Q: What does rev-vdW-DF2 give for VLi3Te4 in P-43m, no. 215?
A: The enthalpy of formation is -0.65 eV per atom.

Task: estimate the DFT-PBEsol result for Rh2Mg in Fd-3m, no. 227.
Answer: volume per atom 15.6 Å³ per atom

Q: What does DFT-PBEsol give for Y2PtAg in Amm2?
A: The resistivity ρ at 300 K is 20.0 μΩ-cm.

Measurements on unstrained Lu (P63/mmc) find a volume of 29.69 Å³/atom (diffraction).
Q: What does DFT-r2SCAN give for Lu in P63/mmc (+2% biaxial strain in the (11-20) plane)?
A: The volume per atom is 29.8 Å³ per atom.

Q: What does DFT-r2SCAN give for Al2MoTi2 in Amm2, no. 38?
A: The D_calc is 5.130 g cm⁻³, the average distance from each atom to its closest neighbor is 2.644 Å, the a-axis lattice constant is 2.703 Å, the b-axis length is 4.384 Å, the c lattice constant is 13.42 Å and the Mo-site bond length averaged over the 11 nearest neighbours is 2.768 Å.

Task: estimate the DFT (LDA) result for Ti2MoAl in P42/mmc.
Answer: theoretical energy gap 0.00 eV

Q: What does PET-OMat-S (machine-learned potential) give for MoTa2N3 in P-62c, no. 190?
A: The bulk modulus B_0 is 305 GPa.

Task: estimate the DFT-r2SCAN result for Fe2AgIO6 in R3, no. 146 (remark: doubtful).
Answer: directional harmonic mean hole mass ⟨1/m_h*⟩⁻¹ 2.370 mₑ

Q: What does DFT-r2SCAN give for HfW2N2 in Immm?
A: The enthalpy of formation is -0.61 eV per atom.

Q: What does DFT-PBEsol give for In2AlP2As in Cm (at 2 GPa)?
A: The min. optical phonon freq. at Γ (imag. as negative) is 38.90 1/cm.

Q: What does MACE-MPA-0 (machine-learned potential) give for Pb3Lu6O2 in I4/mmm, no. 139?
A: The volume per atom is 23.7 Å³ per atom.

Q: What does DFT-HSE06 give for Al8PdTi2 in P4/mmm, no. 123?
A: The density of states within about 0.4 eV of the Fermi energy is 0.372 states/eV per atom.

Task: estimate the BEEF-vdW result for V3TaC4 in Pm-3m, no. 221.
Answer: volume per atom 9.7 Å³ per atom

As measured, InTe (I4/mcm) has a formation enthalpy of -0.373 eV/atom (298 K).
Task: estimate the DFT-HSE06 result for TlSe-type indium monotelluride.
Answer: enthalpy of formation -0.38 eV per atom

Task: estimate the DFT (LDA) result for AlCo2Si2 in P-3m1, no. 164.
Answer: volume per atom 11.7 Å³ per atom

Task: estimate the DFT-HSE06 result for Al3InP3Sb in Pmm2, no. 25.
Answer: theoretical lowest direct band-gap energy E_dir 1.567 eV and directional harmonic mean hole mass ⟨1/m_h*⟩⁻¹ 0.283 mₑ

When SnS (Pnma) is measured, the band gap is 1.09 eV (orthorhombic (GeS-type, Pnma), single crystal, 300 K, optical absorption).
Task: estimate the AM05+SOC result for α-tin monosulfide in Pnma, no. 62.
Answer: theoretical energy gap 0.91 eV

Task: estimate the vdW-DF3-opt1 result for Ga6ZnAg in P4/mmm, no. 123.
Answer: density of states within about 0.2 eV of the Fermi energy 0.346 states/eV per atom

Task: estimate the MS0 result for Zn3PdIr2 in Cmmm, no. 65.
Answer: volume per atom 13.3 Å³ per atom

Q: What does DFT-PBEsol give for IrSnNb6 in Pm-3, no. 200?
A: The enthalpy of formation is -0.29 eV per atom.

Task: estimate the HISS result for Ge2Si in Fm-3m, no. 225 (remark: without LO-TO splitting).
Answer: highest Γ-point phonon frequency 237 1/cm

Task: estimate the HSE12s+SOC result for Sb2AsS2 in C2/m (at 1 GPa).
Answer: theoretical energy gap 0.45 eV

Q: What does SOGGA give for Bi4S4ICl3 in P3m1, no. 156 (remark: doubtful: it includes the strain energy of another functional's geometry)?
A: The energy relative to the composition-weighted average of BiSCl and BiSI in their P3m1 forms is 1.688 meV atom⁻¹.

Q: What does DFT-r2SCAN give for Ga2Al5As5Bi2 in R3m, no. 160 (remark: without LO-TO splitting)?
A: The highest Γ-point phonon frequency is 369 1/cm.

Q: What does PBEsol+DMFT give for AlCuCoTi in Pmm2, no. 25?
A: The largest long-lived d-shell local moment in the paramagnetic state is 0.203 μ_B, the largest unscreened (instantaneous) d-shell local moment is 1.658 μ_B and the quasiparticle mass enhancement 1/Z is 1.309.

Task: estimate the DFT-PBEsol result for cubic ceria (under uniaxial strain of +1.5% in the [001] direction).
Answer: strain energy E_s 2.574 meV atom⁻¹ and uniaxial normal stress (compression negative) 4.518 GPa

Task: estimate the DFT-PBEsol result for Li2Cs2SSe in P4mm, no. 99 (remark: without LO-TO splitting).
Answer: highest Γ-point phonon frequency 366 1/cm

Q: What does r2SCAN+D3(BJ) give for H2As2ZrO6 in P-3m1, no. 164?
A: The enthalpy of formation is -1.68 eV per atom.

Q: What does TPSS give for Nb2WB6 in R-3m (remark: doubtful: it includes the strain energy of another functional's geometry)?
A: The energy relative to the composition-weighted average of NbB2 and WB2 in their P6/mmm forms is -0.647 meV atom⁻¹.

Experimentally, unstrained InSe (gamma (layered), R3m) has a highest zone-centre phonon of 227 cm⁻¹ (Raman).
Task: estimate the rev-vdW-DF2 result for gamma-indium monoselenide in R3m, no. 160 (-1.2% (0001) biaxial strain) (remark: without LO-TO splitting).
Answer: highest Γ-point phonon frequency 222 1/cm

Q: What does DFT-PBEsol give for AgBa2O2F in R-3m, no. 166?
A: The volume per atom is 22.0 Å³ per atom.

Q: What does DFT-PBEsol give for SbGaO2S in P4mm, no. 99?
A: The stiffness matrix element C13 is 59.10 GPa, the stiffness matrix element C33 is 137.4 GPa, the stiffness matrix element C44 is 1.93 GPa and the polycrystalline Poisson's ratio ν (Hill average) is 0.400.